We ran r2SCAN+U on CeYSc2O6 (Pmc21) and found that its E_form is -3.92 eV/atom.
We ran PBE on ZrNbW (Imma, No. 74) and found that its E_form is -0.04 eV/atom.
We ran r2SCAN, on the structure from r2SCAN on KCu2VS4 (Ama2) and found that its r2SCAN electronic dielectric constant ε_∞ is 5.59.
When Ca4PNCl2 (R-3m, No. 166) is calculated with evGW0, the theoretical bandgap is 2.43 eV.
We ran r2SCAN on Hf2Ni2H (Amm2, No. 38) and found that its mean atomic volume is 13.0 Å^3/atom.
We ran r2SCAN on the (100) surface plane of Mn3GaN (Pm-3m, No. 221) and found that its specific surface energy is 1.15 J m-2.
We ran HSE06 on LuAgF4 (Cm, No. 8) and found that its E_form is -3.17 eV/atom.
In the lab, ZrSnS3 (Pnma) shows a volume of 23.63 Å³/atom (295 K, diffraction). When ZrSnS3 (Pnma, No. 62) is calculated with r2SCAN+rVV10, the mean atomic volume is 24.0 Å^3/atom.
We ran r2SCAN+rVV10 on BiHg3I3 (R3m, No. 160) and found that its theoretical density is 7.32 g/cm3 and its E_coh is 1.53 eV/atom.
We ran r2SCAN+rVV10 on Ca3U2Cl12 (P-3, No. 147) (remark: the magnetic order is undecided) and found that its site magnetic moment (max.) is 2.74 Bohr magnetons, its saturation magnetization is 0.17 T and its energetic preference for ferromagnetism over the lowest-lying alternative ordering is 0.0 meV per magnetic atom.
We ran r2SCAN on Rh3PS4 (Cc, No. 9) and found that its magnetic moment per atom is 0.00 μ_B/atom.
When Mo3P (I-42m) is calculated with r2SCAN, the ε_d of occupied Mo states is -2.96 eV.